Simulation summary

Q: What does r²SCAN-L give for a neutral Sb-on-Zn antisite in Ca3Au2Zn2Sb4 in P-3m1 (44-atom cell)?
A: The DOS within ~0.4 eV of E_F is 0.155 states/eV per atom.

Q: What does PBEsol give for the (010) surface of CaY₅Se₆ in C2/m (12.1 Å film)?
A: The surface energy per unit area is 1.03 J m-2.

Task: estimate the PBEsol result for Te-site Cl in K₂PtTe₂ in C2/m (1 in 14) (remark: doubtful: this method may have relaxed the cell to another structure than the given one).
Answer: substitutional energy -0.07 eV

Task: estimate the r2SCAN result for a neutral O vacancy (site 2 of 2) in La2RuIrP2O2 in P-4m2 (32-atom cell).
Answer: DOS within ~0.4 eV of E_F 0.255 states/eV per atom

Task: estimate the r²SCAN+D3(BJ)-ATM result for Se-site Cl (next to 1 Be) in MgBeSe₂ in Cm (1 in 24).
Answer: total spin magnetic moment of the cell 1 μ_B and highest spin magnetic moment among all atomic sites 0.187 μ_B

Q: What does PBEsol give for RuCo₂PtAl₄ in R3̄m?
A: The DOS within ~0.4 eV of E_F is 0.437 states/eV per atom.

Task: estimate the AM05 result for a neutral As vacancy (next to 4 Ga) in InGa₂AsSb₂ in Pm (24-atom cell, from the pure elements) (remark: doubtful: it includes the strain energy of another functional's geometry).
Answer: defect formation energy 2.54 eV

Task: estimate the HSE06 result for Ti substituting for Y in YNiIn in P31m (1 in 9).
Answer: substitutional energy 1.18 eV

Task: estimate the SevenNet-l3i5 (machine-learned potential) result for the (101) surface of Ba₂Zn in I4/mcm (8.2 Å film).
Answer: surface energy per unit area 0.19 J m-2

Q: What does HSE06 give for LaY₅As₆ in C2/m (remark: doubtful: it includes the strain energy of another functional's geometry)?
A: The formation energy from the elements is -1.81 eV per atom.

Q: What does vdW-DF2 give for the (100) surface of Tl₂ZnSiTe₄ in I4̄2m (16.7 Å film)?
A: The CBM depth below vacuum is 4.97 eV.

Q: What does MACE-MPA-0 (machine-learned potential) give for Rh-site Ni (site 1 of 2) in Rh₂CoAl₄ in P4/mmm (1 in 8)?
A: The substitutional energy is 0.80 eV.

Q: What does PBEsol give for Hf₈InGa₃C₄ in Imm2?
A: The DOS within ~0.4 eV of E_F is 0.305 states/eV per atom and the enthalpy of mixing ΔH_mix from the P63/mmc end members Hf₂GaC and Hf₂InC is 5.835 meV atom⁻¹.

Q: What does r²SCAN+D4 give for the (11-20) surface of Li2Ba2SbBi in P-6m2 (7.4 Å film)?
A: The CBM depth below vacuum is 2.94 eV.

Q: What does BEEF-vdW give for a neutral In vacancy (site 4 of 5) in Ag₃In₅ in Pmm2 (32-atom cell)?
A: The DOS within ~0.4 eV of E_F is 0.383 states/eV per atom.

Q: What does PET-OMat-S (machine-learned potential) give for Ni₄Co₈PdPt₃ in P3m1?
A: The atomic volume is 12.3 Å³ per atom.

Task: estimate the HSE06 result for BaRh₂GaAs in I4mm.
Answer: calculated energy band gap 0.00 eV

Task: estimate the r²SCAN+rVV10 result for Nb-site Rh in delta′-NbN (1 in 18) (remark: doubtful: it includes the strain energy of another functional's geometry).
Answer: substitutional energy 4.02 eV

Q: What does r²SCAN+rVV10 give for Ti-site Fe in 1T-TiS₂ (25% Fe)?
A: The cell parameter a is 3.389 Å, the lattice parameter c is 5.735 Å, the mean distance between the dopant and its 6 nearest neighbours is 2.386 Å and the relative variation of the volume per atom is -1.311 %.

Task: estimate the HISS result for RhNi₂Al₃ in P4/mmm.
Answer: calculated energy band gap 0.00 eV

Q: What does r2SCAN give for the (0001) surface of MnAu₃ in P6₃/mmc (11.7 Å film) (remark: not the ground state)?
A: The WF is 4.82 eV.

Q: What does vdW-DF2 give for the (010) surface of AuAg₅Zn₆ in Cmmm (6.6 Å film) (remark: doubtful)?
A: The DOS within ~0.2 eV of E_F is 0.361 states/eV per atom.

Task: estimate the PBEsol result for RbLaSe₂ in R3̄m.
Answer: atomic volume 33.0 Å³ per atom
Experimentally, RbLaSe2 (R-3m) has a volume of 33.60 Å³/atom (153 K, diffraction).

Task: estimate the r2SCAN result for the (001) surface of YbB12 in Fm-3m (3.7 Å film) (remark: doubtful).
Answer: WF 6.01 eV
Experiment gives YbB12 (phase not stated) a work function of 4.2 eV (compact sample, effective value at 1900 K, thermionic emission).